* In2CuSbSe2 in I-4m2, #119: DFT (r2SCAN) elastic constant C44 28.34 GPa, Poisson's ratio (Hill average) 0.322, longitudinal speed of sound in a polycrystal 3.794 km/s, transverse speed of sound in a polycrystal 1.943 km/s, elastic Debye temperature 213.5 K
* NbSrO3 in P63mc, #186, P = 15 GPa: DFT (r2SCAN) (remark: doubtful: the k-mesh, or the interpolation on it, may be too coarse) density of states within about 0.2 eV of the Fermi level 0.042 states/eV per atom
* Ga5OsU in P4/mmm, #123: hybrid DFT (HSE06) magnetic moment 0.00 μB/atom
* AgCsBr2 in P4/nmm, #129: hybrid DFT (HSE06) calculated smallest direct gap 3.545 eV, hole mass (harmonic mean over directions) 0.931 m_e
* CFN in I4mm, #107, P = 4 GPa: DD-RSH-CAM calculated band gap 10.94 eV
* UGe2 in Cmmm, +1.5% biaxial strain in the (100) plane: PET-OMat-S (machine-learned potential) volume 20.7 Å³/atom
* ZrHgF6 in P-31c, #163: HSE06+BSE binding energy of the lowest direct exciton 2.052 eV, energy of the lowest bright exciton 3.803 eV, refractive index at 589 nm with excitons 1.675
* LiMnPO5 in P-1: DFT (r2SCAN) formation energy -2.33 eV/atom
* TiMoN in I41md, +2% uniaxial strain along [110]: PET-OMat-S (machine-learned potential) energy relative to the unstrained cell 2.814 meV/atom, uniaxial stress, positive in tension 3.673 GPa
* RhSmP in I41md, #109: HSE12s density of states within about 0.2 eV of the Fermi level 0.436 states/eV per atom, spin polarisation near the Fermi level 7.70 %, largest spin moment on one atom 5.071 μB
* La3CaSe4 in Cmmm, #65: optB88-vdW formation energy -2.05 eV/atom
* Ba3PbS4 in P4/mmm: DFT (LDA) (remark: doubtful: it includes the strain energy of another functional's geometry) formation energy -1.81 eV/atom
* Ga10NiLa2 in I4/mmm, #139, biaxially strained by +3% in the (100) plane: DFT (r2SCAN) lattice constant c 26.86 Å, density 6.761 g/cm³, mean distance to the nearest neighbour 2.628 Å, shortest distance from Ni to its first shell of neighbours 2.481 Å, longest distance from Ni to its first shell of neighbours 2.568 Å, strain normal to the (100) plane -2.508 % [expt.: unstrained Ga10NiLa2 (Ce2NiGa10 type, I4/mmm): a = 4.292, c = 26.41 Å]
* MgCd6ZnS8 in P-42m, at 4 GPa: LC-ωPBE calculated smallest direct gap 7.683 eV
* C29H23OP in Cc, #9, P = 2 GPa: rVV10 longest distance from P to its first shell of neighbours 1.513 Å, change in volume -9.988 %
* Li2BaGeS4 in I-42m, #121: PET-OMAD-S (machine-learned potential) lowest optical phonon at the zone centre (negative if imaginary) 88.34 cm⁻¹
* Cd2Mg4Se3Te3 in P3m1: MS-B86bl electron effective mass 0.19 m_e
* CaSbSe3 in R-3, #148: r2SCAN+D3(BJ) calculated smallest direct gap 1.760 eV
* Cu4Ag3Rh in I4/mmm, #139: MACE-MPA-0 (machine-learned potential) (remark: without LO-TO splitting) highest zone-center phonon 201 cm-1
* Al4PbBaS8 in P422, #89, biaxially strained by -1.5% in the (100) plane: DFT (r2SCAN) calculated smallest direct gap 3.649 eV
* AlScYLaO6 in R3, #146: r2SCAN+rVV10 (remark: doubtful) electron effective mass 1.27 m_e
* ZnSiO3 in Ibam, #72, -1% [001] uniaxial strain: DD-r2SCANH calculated smallest direct gap 7.999 eV
* Ga2PdCo2IrMn2 in P-4m2, #115, P = 8 GPa: DFT (LDA) density of states within about 0.2 eV of the Fermi level 0.482 states/eV per atom, spin polarisation near the Fermi level 34.03 %, largest spin moment on one atom 3.073 μB
* TaNbS in P4mm: HSE06+D3(BJ) calculated band gap 0.00 eV
* ordered Ge1.5Si1.5N4 in P-6, #174: WC volume 11.5 Å³/atom
* ordered Sn0.25Ge0.75O2 in C2/m, #12, +2% strain along the [100] axis, no transverse cell relaxation: HSE06@PBE calculated smallest direct gap 2.924 eV
* Bi2Ge3S3Te3 in R3m, #160: rVV10 calculated band gap 0.00 eV
* Cu3SbSe4 in Pc: PET-OMat-S (machine-learned potential) formation energy -0.13 eV/atom [expt.: Cu3SbSe4 (I-42m): formation enthalpy -178.6 kJ/mol (powder, 298 K, EMF)]
* TiCr2AlC2 in P63/mmc, at 20 GPa: hybrid DFT (HSE06) density of states within about 0.4 eV of the Fermi level 0.342 states/eV per atom, spin polarisation near the Fermi level 20.48 %, largest spin moment on one atom 1.631 μB
* CrLi2Br4 in C2/m, #12: DFT-PBEsol hole mass (harmonic mean over directions) 3.208 m_e, largest spin moment on one atom 3.390 μB
* In3Se4 in R-3m, #166: DFT (LDA) (remark: doubtful: it includes the strain energy of another functional's geometry) formation energy -0.54 eV/atom
* GaZnPt2Ca in P4/nmm, #129: PET-OMat-S (machine-learned potential) elastic constant C44 31.72 GPa, Poisson's ratio (Hill average) 0.369, longitudinal speed of sound in a polycrystal 3.754 km/s, transverse speed of sound in a polycrystal 1.708 km/s, elastic Debye temperature 214.9 K